crystal, symmetry, case, expt., functional, remark, result
BN, Fmm2, +4.5% biaxial strain in the (010) plane, -, GFN1-xTB (tight binding), -, strain energy 110.3 meV per atom; mean in-plane stress (negative in compression) 38.35 GPa
CuAuSn₈, C222, -, -, SevenNet-0 (machine-learned potential), -, lowest zone-centre optic mode frequency (negative when imaginary) 20.08 cm-1
AuCo₃In₄, P3m1, -, -, PBEsol, -, net spin moment 0.49 μB/atom
MnFe2Co8Ni, Cmm2, -1.2% biaxial strain in the (001) plane, -, PBE, -, net spin moment 1.77 μB/atom
HfNb₂CN₂, P3m1, -, -, PBEsol, -, formation energy from the elements -1.23 eV/atom
Sc3Ga2AlN6, Cm, +0.8% biaxial strain in the (100) plane, -, AM05, -, conduction-band effective mass 0.32 m_0
AuSi2Sb2, C2/c, -, -, PET-OMat-S (machine-learned potential), doubtful: it relaxed to a cell whose proportions differ from the given one's by over 8%, volume 24.5 Å^3/atom
SiNb₃C₂N₂, P6̄m2, -, -, PBE, without LO-TO splitting, highest-frequency Γ mode without LO–TO splitting 704 cm-1
MoReS₄, -, "two-dimensional structure, +6% biaxial strain in its plane", -, MS2, -, N(E) within ~0.2 eV of E_F 0.514 states/eV per atom
ScBN₂, P3m1, -, -, PBE0, -, theoretical E_g 3.89 eV
LaAl2Ga2, P-3m1, -, -, SevenNet-l3i5 (machine-learned potential), -, elastic tensor component C11 96.72 GPa; elastic tensor component C12 50.85 GPa; elastic tensor component C13 57.74 GPa; elastic tensor component C33 86.82 GPa; elastic tensor component C44 -29.02 GPa
SiC₂, P3̄m1, "+1% biaxial strain in the (0001) plane, other dimensions held", -, PET-OMAD-S (machine-learned potential), without LO-TO splitting, highest-frequency Γ mode without LO–TO splitting 1139 cm-1
Al3P2As, P3m1, +1.5% uniaxial strain along [0001], -, GFN1-xTB (tight binding), -, lowest zone-centre optic mode frequency (negative when imaginary) 61.16 cm-1
rutile HfO2, P42/mnm, -3% uniaxial strain along [100], unstrained HfO2 (P21/c): volume 11.53 Å³/atom (diffraction), CHGNet 0.3.0 (machine-learned potential), -, volume 12.6 Å^3/atom
CuAlAsI, -, "two-dimensional structure, +4.8% biaxial strain in its plane", -, PBEsol, doubtful, workfunction 4.51 eV
alpha-BiB3O6, C2, -, -, PBEsol, -, harmonic average of the effective mass of holes over crystal directions 1.642 m_0
Zr₄CN₃, Pm3̄m, -1.5% biaxial strain in the (001) plane, -, rSCAN, -, theoretical E_g 0.00 eV
InPb2VO6, Amm2, -, -, LAK, doubtful: it includes the strain energy of another functional's geometry, formation energy from the elements -2.02 eV/atom
Li2ZrN2, P-3m1, +3% uniaxial strain along [11-20], -, PBEsol, -, ε_s 39.8
SnGeSi₂O₈, Pmmm, "+2.4% uniaxial strain along [010], other dimensions held", -, rSCAN, -, conduction-band effective mass 0.31 m_0
WC-type NbN, -, at 9 GPa, "NbN (Fm-3m): plasma energy 10.6 eV (film, ellipsometry)", PBEsol, -, "N(E) within ~0.2 eV of E_F 0.119 states/eV per atom; isotropically averaged Drude plasma energy 1.787 eV; product of resistivity and electron mean free path, averaged over directions 52.02 10⁻¹⁶ Ω m²; in-plane ρ_0 × λ (⊥ c) 46.66 10⁻¹⁶ Ω m²; out-of-plane (c-axis) ρλ product 67.52 10⁻¹⁶ Ω m²"
Si, Pm3̄m, started as R-3m, -, SCC-DFTB (tight binding), -, N(E) within ~0.4 eV of E_F 0.488 states/eV per atom
Sr₂ScNbO₆, P4/mmm, -, -, PW91, -, conduction-band effective mass 0.42 m_0
SrAl2TiO6, P4/mmm, -, -, PBEsol, -, harmonic average of the effective mass of holes over crystal directions 0.618 m_0
alpha-CsPbCl₃, -, -, "bulk modulus 20.5 GPa (cubic perovskite, 323 K, adiabatic, from single-crystal constants, pulse ultrasonic elastic constants)", RPBE, -, bulk elastic modulus 19 GPa
Sb₃GaSe₄Te₂, -, two-dimensional structure, -, PBE, doubtful, ionization energy 5.09 eV
α-Si₃N₄, -, "-3.6% biaxial strain in the (0001) plane, other dimensions held", -, SevenNet-0 (machine-learned potential), -, strain energy 48.47 meV per atom; mean in-plane stress (negative in compression) -21.42 GPa
In₃Li₅O₄, C2/m, -, -, PBE, -, "ρ_calc 4.386 g/cm³; ⟨d_NN⟩ 2.013 Å; cell parameter a 8.445 Å; b lattice parameter 6.695 Å; lattice parameter c 6.087 Å; ∠(a, c) of the conventional cell 102.9 deg"
ZrV₄N₅, Immm, -, -, PET-OMAD-S (machine-learned potential), -, formation energy from the elements -1.28 eV/atom
SrCaCd₄Sb₄, P3̄m1, -1% biaxial strain in the (0001) plane, -, WC, doubtful: it includes the strain energy of another functional's geometry, strain energy 1.582 meV per atom
CaAg2ZrTe4, Cmm2, -, -, PBE, -, formation energy from the elements -0.72 eV/atom
MnFeCo, I4mm, -2% uniaxial strain along [110], -, PBEsol, doubtful, cell parameter a 2.411 Å; lattice parameter c 10.48 Å; ρ_calc 9.256 g/cm³; ⟨d_NN⟩ 2.407 Å; shortest Co nearest-neighbour distance 2.406 Å; d_max from Co to its first coordination shell 2.473 Å